Q: What does DFT-r2SCAN give for KCo<sub>3</sub>O<sub>6</sub> (Pmm2, #25)?
A: The mean atomic volume is 12.9 Å^3/atom.

Q: What does r²SCAN+rVV10 give for the (110) surface of SnO(SeO<sub>4</sub>) (C2/c, #15)?
A: The VBM depth below vacuum (semi-local functional) is 9.43 eV and the electron affinity E<sub>ea</sub> calculated with a semilocal XC functional is 6.81 eV.

Task: estimate the DFT-r2SCAN result for HfSb2 (C2/m).
Answer: shear modulus 36 GPa and Young's modulus E 95 GPa

Q: What does r²SCAN+D4 give for CuRhTe4 (P2/m)?
A: The shear modulus is 28 GPa and the Young's modulus E is 69 GPa.

Q: What does DFT-r2SCAN give for BaCu4AsS2 (P4/mmm)?
A: The magnetization M is 0.00 μ_B/atom.

Task: estimate the DFT-r2SCAN result for Be8Ge8P15N (P1).
Answer: mean atomic volume 16.8 Å^3/atom

Task: estimate the DFT-r2SCAN result for the (10-10) surface of Y2AlC (P63/mmc).
Answer: γ<sub>surf</sub> 0.66 J m-2

Task: estimate the DFT-HSE06 result for hexagonal strontium nickelate (P6<sub>3</sub>/mmc, #194).
Answer: theoretical direct band gap 3.21 eV and theoretical electronic band gap E<sub>g</sub> with SOC included 3.04 eV

Q: What does DFT-r2SCAN give for the (01-12) surface of ordered Zr<sub>0.5</sub>Ti<sub>0.5</sub>N (R-3m, #166)?
A: The work function Φ is 3.65 eV.

Q: What does DFT-r2SCAN give for Mn3Rh4PdAgIn3 (P4/nmm, #129)?
A: The formation energy per atom is -0.46 eV/atom.

Task: estimate the DFT-r2SCAN result for Cu<sub>3</sub>Pt<sub>3</sub>Ru<sub>4</sub>Ir<sub>2</sub>O<sub>24</sub> (Cmmm, #65) (remark: the magnetic order is undecided).
Answer: maximum local magnetic moment 0.94 μB, spontaneous magnetization 0.15 T and absolute value of the spin polarization at E<sub>F</sub> 7 %

Q: What does DFT-r2SCAN give for LiTaSiO<sub>5</sub> (Pnma, #62)?
A: The bulk modulus B<sub>0</sub> is 123 GPa.

Q: What does DFT-r2SCAN give for LaRu<sub>2</sub>B<sub>2</sub> (Fddd, #70)?
A: The shear modulus is 58 GPa and the Young's modulus E is 158 GPa.

Q: What does DFT-r2SCAN give for Si<sub>2</sub>Te<sub>3</sub>I<sub>2</sub> (P-4, #81)?
A: The electronic part of the relative permittivity at the r²SCAN level is 5.09.

Q: What does DFT-r2SCAN give for Ca3B2N4 (R-3m)?
A: The mean atomic volume is 14.5 Å^3/atom.

Task: estimate the DFT-r2SCAN result for KCuIr<sub>2</sub>S<sub>4</sub> (P-3m1, #164).
Answer: magnetization M 0.00 μ_B/atom

Q: What does DFT-r2SCAN give for a neutral Lu vacancy in Li<sub>10</sub>Lu<sub>10</sub>O<sub>19</sub> (P2<sub>1</sub>/m, #11) (μ_Lu at the Lu-rich limit)?
A: The defect formation energy is 2.99 eV.

Measurements on Ti2N (P42/mnm) find a formation enthalpy of -397.4 kJ/mol (handbook value quoted as experimental).
Q: What does DFT-PBEsol give for δ′-Ti2N (I41/amd)?
A: The formation energy per atom is -1.44 eV/atom.

Q: What does DFT-r2SCAN give for the (111) surface of HfNi<sub>12</sub>Zn<sub>3</sub> (Im-3m, #229)?
A: The γ<sub>surf</sub> is 1.99 J m-2.

Q: What does DFT-r2SCAN give for the (10-14) surface of TiW<sub>4</sub>C<sub>5</sub> (R-3m, #166)?
A: The γ<sub>surf</sub> is 3.47 J m-2.

Q: What does r²SCAN+rVV10 give for AlTi4Ge2AsO16 (Pmma)?
A: The mean atomic volume is 9.7 Å^3/atom.

Task: estimate the the study of doping limits (r²SCAN+rVV10, against HSE06's band edges) result for InTe (P63/mmc).
Answer: p-type doping limit above the VBM -0.62 eV

Q: What does DFT-r2SCAN give for Na<sub>3</sub>PtO<sub>4</sub> (P2/c, #13)?
A: The magnetization M is 0.00 μ_B/atom.

Q: What does HSE06+D3 give for TlIn3O3(OH)5F (Pmn21)?
A: The theoretical direct band gap is 2.49 eV, the theoretical electronic band gap E<sub>g</sub> with SOC included is 2.46 eV, the theoretical density is 6.34 g/cm³ and the ΔE vs. competing phases is 16 meV per atom.

Q: What does DFT-r2SCAN give for Zn<sub>4</sub>Be<sub>3</sub>Si<sub>3</sub>O<sub>13</sub> (P-43n, #218)?
A: The theoretical electronic band gap is 3.83 eV.

Task: estimate the DFT-r2SCAN result for TcBe<sub>4</sub>Si (F-43m, #216).
Answer: theoretical density 4.87 g/cm³, ΔE vs. competing phases 32 meV per atom, atomization energy per atom 4.59 eV/atom and DOS at E<sub>F</sub> 0.36 per eV per atom

Q: What does r²SCAN+rVV10 give for the (01-12) surface of Zr15Ag2Hg2Sb (R-3c)?
A: The work function Φ is 3.67 eV.

Q: What does r²SCAN+rVV10 give for Cd<sub>2</sub>Al<sub>4</sub>Cr<sub>6</sub>Te<sub>15</sub> (P31m, #157)?
A: The formation energy per atom is -0.47 eV/atom.

Task: estimate the r²SCAN+rVV10 result for the (0001) surface of Bi<sub>2</sub>GeS<sub>4</sub> (R-3m, #166).
Answer: γ<sub>surf</sub> 0.14 J m-2

Task: estimate the DFT-r2SCAN result for LiCuBeSnS4 (I-4).
Answer: mean atomic volume 18.9 Å^3/atom

Task: estimate the DFT-r2SCAN result for Li<sub>3</sub>InV<sub>2</sub>O<sub>8</sub> (R3, #146).
Answer: ΔE vs. competing phases 50 meV per atom

Q: What does DFT-r2SCAN give for NbMn (Pm-3m)?
A: The mean atomic volume is 14.2 Å^3/atom.